In2GaPSb2 (space group I-4m2, tetragonal)
functional: PET-MAD-S 1.6 (machine-learned potential)
E_form: -0.24 eV per atom

PtSSe (space group R-3m, rhombohedral), 2D slab, 1 monolayer
functional: r2SCAN+D3(BJ)
cleavage energy Ecl: 0.43 J m⁻²

Nb3Cr(110) surface (space group Fm-3m, cubic), 9.0-Å-thick slab
functional: r2SCAN+SOC
vacuum work function: 4.47 eV

FeIr5(010) surface (space group Cm, monoclinic), 4.1-Å-thick slab
functional: DFT-LDA
remark: doubtful: it includes the strain energy of another functional's geometry
surface formation energy: 3.89 J m⁻²

Ca4CuAg3Te4F4 (space group I-42m, tetragonal)
functional: DFT (r2SCAN)
V/N: 20.4 Å³ per atom

SiSe2 (space group P2_1/c, monoclinic), ruthenium dopant on a silicon site (site 2 of 2), 1 of 8 replaced
functional: r2SCAN+rVV10
a-axis length: 6.302 angstrom
b lattice parameter: 16.91 angstrom
c: 6.247 angstrom
mean dopant–neighbour distance over the 4 closest atoms: 2.377 angstrom
per-atom volume change ΔV/V0: 0.029 %

ZrPd6Si4 (space group P-6m2, hexagonal), cadmium dopant on a palladium site (11-fold site), 1 of 36 replaced
functional: rev-vdW-DF2
density of states within about 0.4 eV of the Fermi energy: 0.394 states/eV per atom

YNi6Ge6 (space group P6/mmm, hexagonal)
functional: DFT (r2SCAN)
E_form: -0.35 eV per atom

Nb4N5 (space group I4/m), P substituting for N (4-fold site), 20% P
functional: hybrid DFT (HSE06)
density of states within about 0.4 eV of the Fermi energy: 0.348 states/eV per atom

Nb4RuRhAl6 (space group P-3m1, trigonal)
functional: DFT (PBEsol)
remark: doubtful: the average over energy may be far from the value at the Fermi level itself, and can even change the other way
density of states within about 0.4 eV of the Fermi energy: 0.602 states/eV per atom

NbPt3Al2 (space group P4/mmm, tetragonal)
functional: MACE-MPA-0 (machine-learned potential)
polycrystalline shear modulus in the Voigt-Reuss-Hill approximation: 72.67 GPa
Young's modulus E in the Hill approximation: 195.2 GPa
C11: 279.3 GPa
C12: 158.6 GPa
C13: 178.3 GPa
C33: 272.6 GPa

Y5CS5 (space group C2/m), (100) surface, 11.5 Å film
functional: DFT (PBEsol)
vacuum work function: 3.51 eV

La2GaAl7 (space group P-4m2, tetragonal)
functional: MS-PBEl
density of states within about 0.4 eV of the Fermi energy: 0.472 states/eV per atom

ScAl2(11-20) surface (space group P6/mmm, hexagonal), 6.7-Å-thick slab
functional: hybrid DFT (HSE06)
remark: doubtful: it includes the strain energy of another functional's geometry
surface formation energy: 1.34 J m⁻²

K3HWOS4 (space group Pmn2_1, orthorhombic), phosphorus dopant on a sulfur site (site 2 of 3), 1 of 16 replaced
functional: hybrid DFT (HSE06)
remark: doubtful: two programs disagree under PBEsol
maximum site-projected spin moment: 0.114 Bohr magnetons

Fe3Co4Pd3 (space group P3m1, trigonal)
functional: BEEF-vdW
density of states within about 0.4 eV of the Fermi energy: 1.052 states/eV per atom
spin polarization near the Fermi level: -67.89 %
maximum site-projected spin moment: 2.737 Bohr magnetons

InGaAl3N5 (space group Cm, monoclinic), germanium dopant on an aluminum site (site 2 of 3), 1 of 9 replaced
functional: DFT (r2SCAN)
a-axis length: 10.62 angstrom
b lattice parameter: 3.194 angstrom
c: 7.892 angstrom
mean dopant–neighbour distance over the 4 closest atoms: 1.902 angstrom
per-atom volume change ΔV/V0: 1.340 %

Ag2In2S3Se (space group C2, monoclinic), chlorine dopant on a sulfur site (site 1 of 2), 1 of 12 replaced
functional: DFT (PBEsol)
calculated energy gap between occupied and unoccupied states: 0.000 eV

La3AgSnS7 (space group P6_3, hexagonal), chlorine dopant on a sulfur site (site 2 of 3), 1 of 14 replaced
functional: DFT (PBEsol)
net spin magnetic moment per cell: 1 Bohr magnetons
maximum site-projected spin moment: 0.176 Bohr magnetons

InGaSe3 (space group P2_1/m, monoclinic), 2D slab, 1 monolayer
functional: GAM
hole eff. mass (directional harmonic avg.): 0.533 m_0

Sr3Zn3Al (space group P-1, triclinic), neutral missing zinc atom (next to 1 Al and 1 Zn), relative to the pure elements, supercell of 28 atoms
functional: rev-vdW-DF2
remark: doubtful: it includes the strain energy of another functional's geometry
energy of formation: 0.84 eV

RuSeTe(001) surface (space group P2_1/c, monoclinic), 12.3-Å-thick slab
functional: HISS+SOC
calculated direct gap Eg,dir: 1.874 eV

CoCuAl4 (space group P3m1, trigonal)
functional: DFT (r2SCAN)
density of states within about 0.4 eV of the Fermi energy: 0.401 states/eV per atom
spin polarization near the Fermi level: -21.74 %
maximum site-projected spin moment: 1.028 Bohr magnetons

Cd2SnO4 (space group Pbam)
functional: DFT (r2SCAN)
a-axis length: 5.587 angstrom
b lattice parameter: 9.935 angstrom
c: 3.200 angstrom
experiment: a = 5.546, b = 9.888, c = 3.193 Å (diffraction, on the paper's own axes)

PbCd5S2Se4 (space group Cm, monoclinic), neutral missing cadmium atom (site 5 of 5), 36-atom supercell
functional: hybrid DFT (HSE06)
calculated largest spacing between adjacent energy levels near the Fermi level: 0.890 eV
calculated energy gap between occupied and unoccupied states: 0.690 eV

Mo4S4Se3Te (space group P1, triclinic), iodine dopant on a sulfur site (site 1 of 4), 1 of 8 replaced
functional: r2SCAN+D3(BJ)-ATM
substitutional energy: 1.86 eV

MnFe2Co3 (space group P4/mmm, tetragonal)
functional: DFT (r2SCAN)
a-axis length: 2.841 angstrom
c: 8.558 angstrom
crystal density: 8.254 g/cm^3
mean distance to the closest neighbouring atom: 2.444 angstrom
minimum interatomic distance: 2.423 angstrom

ReCr2O6(100) surface (space group P4_2/mnm, tetragonal), 9.0-Å-thick slab
functional: hybrid DFT (HSE06)
EA: 5.96 eV

Ti5Si3 (space group P63/mcm)
functional: MGGAC
density of states within about 0.4 eV of the Fermi energy: 0.631 states/eV per atom

ScVB4 (space group P6/mmm), (11-20) surface, 4.5 Å film
functional: HSE12
calculated band gap: 0.00 eV

In3Ga3SeTe5 (space group Cm, monoclinic)
functional: rVV10
E_form: -0.33 eV per atom

Hf2ZrVN4 (space group R3m), (11-20) surface, 4.7 Å film
functional: vdW-DF-cx
vacuum work function: 3.00 eV